Computed values

LDA run on Li2Mg2BiAs (P4mm), superlattice with 1/1 periodicity (remark: doubtful: it includes the strain energy of another functional's geometry) finished: formation energy from the elements = -0.54 eV atom⁻¹
PBE run on ZnMnS2 (P3m1) finished: magnetic moment = 1.25 μB/atom
PBE run on VTiC2 (R-3m) finished: formation energy from the elements = -0.71 eV atom⁻¹
PBE run on PdRuFe4 (Cmmm), superlattice with 1/1 periodicity finished: magnetic moment = 1.88 μB/atom
LDA run on BiSbSe2Te, freestanding sheet, parallel-stacked bilayer, Se on top of Te finished: theoretical electronic band gap = 0.47 eV
rev-vdW-DF2 run on germanium carbide (GeC), freestanding sheet, bilayer, 0° twist, C atop C finished: valence band maximum below the vacuum level = 4.87 eV
WC run on rock-salt LiCl (Fm-3m) finished: V/N = 16.3 A^3/atom; vs experimental value: volume = 17.00 Å³/atom (diffraction)
PBE+D3(BJ) run on vanadium disulfide (VS2), freestanding sheet, bilayer, one layer rotated by 180°, S directly above V finished: a = 3.136 angstrom, mean nearest-neighbor separation = 2.343 angstrom, thickness between the outermost atoms = 8.841 angstrom, centre-to-centre interlayer spacing = 5.856 angstrom